Simulation summary

Task: estimate the r2SCAN result for Ag$_{2}$BaS$_{2}$SeSr in Cm, no. 8.
Answer: calculated energy band gap 1.37 eV

Q: What does PBEsol+SOC give for IrPtCu in P4/nmm?
A: The calculated energy band gap is 0.00 eV.

When unstrained LiO (P63/mmc) is measured, the optical gap is 3.0 eV (powder, 295 K, UV/Vis diffuse reflectance).
Q: What does r2SCAN give for lithium peroxide in P4$_{2}$/mnm, no. 136 (-1% biaxial strain in the (001) plane)?
A: The calculated energy band gap is 3.75 eV.

Q: What does SCAN give for B$_{4}$Nb$_{2}$V in Immm, no. 71?
A: The calculated energy band gap is 0.00 eV.

Task: estimate the HSE06 result for CGeSc$_{2}$Ti in P4/mmm, no. 123.
Answer: calculated energy band gap 0.00 eV

Task: estimate the GW (G0W0@r2SCAN) result for AsGaIn$_{3}$P$_{3}$ in Amm2, no. 38 (+1% biaxial strain in the (001) plane).
Answer: calculated energy band gap 1.16 eV

Task: estimate the PBE0 result for ordered Sn$_{0.125}$Si$_{0.875}$ in P$\bar{4}$m2, no. 115.
Answer: calculated energy band gap 1.59 eV

Task: estimate the MS-PBEl result for ordered Ba$_{0.5}$Ca$_{0.5}$N$_{2}$ in C2, no. 5.
Answer: calculated energy band gap 0.00 eV

Task: estimate the GW (G0W0@r2SCAN) result for VCr3S6 in R-3 (remark: not the ground state).
Answer: calculated energy band gap 1.09 eV

Task: estimate the HSE06 result for Au$_{2}$SbTe in P$\bar{6}$m2, no. 187 (on the lattice of Cu2SbTe).
Answer: calculated energy band gap 0.00 eV

Q: What does HSE06+D3 give for Mo$_{2}$Se$_{6}$W in Cm, no. 8 (at 1.5 GPa)?
A: The calculated energy band gap is 1.37 eV.

Q: What does r2SCAN give for CrNTi$_{2}$ in P$\bar{3}$m1, no. 164 (on the lattice of Hf2CrN)?
A: The calculated energy band gap is 0.00 eV.

As measured, YTaO4 (P2/c) has an optical gap of 5.1 eV (at an unstated temperature, from absorption and luminescence, on a powder).
Q: What does HSEsol+SOC give for M'-YTaO4 in P2/c?
A: The calculated energy band gap is 5.68 eV.

Q: What does LDA give for Ni$_{2}$Si$_{2}$Zr in I4/mmm, no. 139 (+2.4% biaxial strain in the (001) plane, other dimensions held)?
A: The calculated energy band gap is 0.00 eV.

In the lab, GeO2 (P42/mnm) shows a band gap of 4.6 eV (rutile, single crystal, spectroscopic ellipsometry).
Task: estimate the PBEsol result for rutile GeO2 in P42/mnm.
Answer: calculated energy band gap 1.56 eV

Q: What does RS-DDH give for AlN$_{4}$Sc$_{2}$Y in Pm, no. 6?
A: The calculated energy band gap is 2.89 eV.

Q: What does PBEsol give for CoGeTa in F$\bar{4}$3m, no. 216?
A: The calculated energy band gap is 1.22 eV.

Q: What does PBEsol+DMFT give for Fe$_{3}$NiPt$_{2}$ in P4/mmm, no. 123?
A: The calculated energy band gap is 0.00 eV.

Q: What does HISS give for CaInPt$_{2}$Ti in I$\bar{4}$m2, no. 119?
A: The calculated energy band gap is 0.00 eV.

Q: What does r2SCAN+SOC give for BaPtZnGa2 in I-4m2?
A: The calculated energy band gap is 0.00 eV.

Q: What does v2-sregTM give for Y3Sc2In2N7 in I4/mmm?
A: The calculated energy band gap is 0.47 eV.

Q: What does GAM give for cesium hexafluoroaurate in R$\bar{3}$, no. 148 (-3% biaxial strain in the (10-10) plane, other dimensions held)?
A: The calculated energy band gap is 2.30 eV.

Q: What does r2SCAN give for Li2SnGeSe3S in Cm (+1.6% biaxial strain in the (100) plane)?
A: The calculated energy band gap is 1.82 eV.

Q: What does B3LYP give for Na2HgO2 in I4/mmm?
A: The calculated energy band gap is 3.38 eV.

Q: What does r2SCAN give for Al3BN4 in P-43m (at 3 GPa)?
A: The calculated energy band gap is 3.98 eV.

Q: What does r2SCAN give for Br$_{2}$ClRb$_{3}$ in P$\bar{3}$m1, no. 164?
A: The calculated energy band gap is 4.97 eV.

Task: estimate the PBEsol0 result for BiIn$_{2}$SbSe$_{4}$Te$_{2}$ in Cm, no. 8.
Answer: calculated energy band gap 1.06 eV

Q: What does HSE06+D3 give for BiCl$_{6}$In in P312, no. 149?
A: The calculated energy band gap is 4.54 eV.

Q: What does rVV10 give for Br$_{2}$NbTe$_{2}$ in P$\bar{1}$, no. 2 (on the lattice of NbSe2Br2)?
A: The calculated energy band gap is 0.19 eV.

Q: What does r2SCAN give for Co$_{4}$PdSc$_{5}$ in P4/mmm, no. 123?
A: The calculated energy band gap is 0.00 eV.

Task: estimate the HSE06 result for ordered ZnS$_{0.5}$Se$_{0.5}$ in P3m1, no. 156.
Answer: calculated energy band gap 2.68 eV

Task: estimate the HSE06 result for GeN$_{8}$Sc$_{6}$Zn in P$\bar{4}$2m, no. 111.
Answer: calculated energy band gap 2.96 eV